[GGA-PBEsol] Ba1 O3 Ta1 in #221, neutral Ba-site vacancy (VBa), 35-atom simulation cell: density of states within about 0.4 eV of the Fermi level = 0.207 states/eV per atom
[r2SCAN+D3(BJ)] Mg2GaAl3O8 in Cm, neutral O vacancy (site 8 of 8), 28-atom cell, from the pure elements (remark: doubtful: it includes the strain energy of another functional's geometry): formation energy = 6.31 eV
[PBE+D3(BJ)] Ga1 In1 O2 in #160: lattice constant a = 3.270 Å, lattice constant c = 19.66 Å, density = 5.925 g/cm³, mean distance to the nearest neighbour = 2.043 Å, mean spacing of the layers = 6.555 Å
[HSE06@PBE] hafnium disulfide, atomically thin sheet: calculated widest gap near the Fermi level = 2.045 eV, calculated gap between filled and empty levels = 2.045 eV
[GGA-PBEsol] lonsdaleite (C) in P63/mmc, (10-10) surface, 6.5 Å film, hydrogen-capped: distance between the film's outermost nuclei other than H = 5.006 Å, shortest distance between two atoms other than H = 1.525 Å
[HSE06@PBE] BaS in P63/mmc, (11-20) surface, 8.7 Å film: ionization potential = 4.80 eV [measured: BaS (cubic, Fm-3m): ionisation energy 4.9 eV (298 K, photoelectric threshold)]
[Stillinger-Weber (force field)] Cd1 Se2 Te2 Zn3 in #35: bulk modulus = 64 GPa
[GGA-PBE] In1 Sn1 in #67, (010)-oriented surface, 4.6 Å slab: surface energy = 0.38 J/m²
[r²SCAN] Cd4 S1 Se3 in #215: calculated band gap = 1.11 eV
[r²SCAN] β-potassium bismuth sulfide, (11-20)-oriented surface, 10.4 Å slab: calculated band gap = 1.44 eV [measured: bulk KBiS2 (R-3m): band gap 1.55 eV (powder, diffuse reflectance)]
[GGA-PBEsol] YNbO4 in P2/c, (001) surface, 10.5 Å film: surface energy = 1.02 J/m²
[AM05] InAlNSb in P3m1: density of states within about 0.2 eV of the Fermi level = 0.234 states/eV per atom
[PET-MAD-S 1.6 (machine-learned potential)] HfZr3Nb4N8 in P-6m2: elastic constant C44 = 160.6 GPa, highest zone-centre vibration of the computed cell = 669.3 cm⁻¹, energy of mixing from ZrNbN2 and HfNbN2 in the P3m1 structure = -0.828 meV/atom, Poisson's ratio (Hill average) = 0.208, longitudinal speed of sound in a polycrystal = 7.444 km/s, transverse speed of sound in a polycrystal = 4.521 km/s
[LDA] Al1 Rh3 in #194, substitutional Ga impurity at the Al site (GaAl), site fraction 1/6: substitution energy = 0.70 eV
[B3LYP] Sn2S3Se in R-3m: calculated band gap = 1.83 eV
[GGA-PBEsol] HfZrTi2O8 in Imm2, (010) surface, 10.1 Å film: electron affinity = 5.30 eV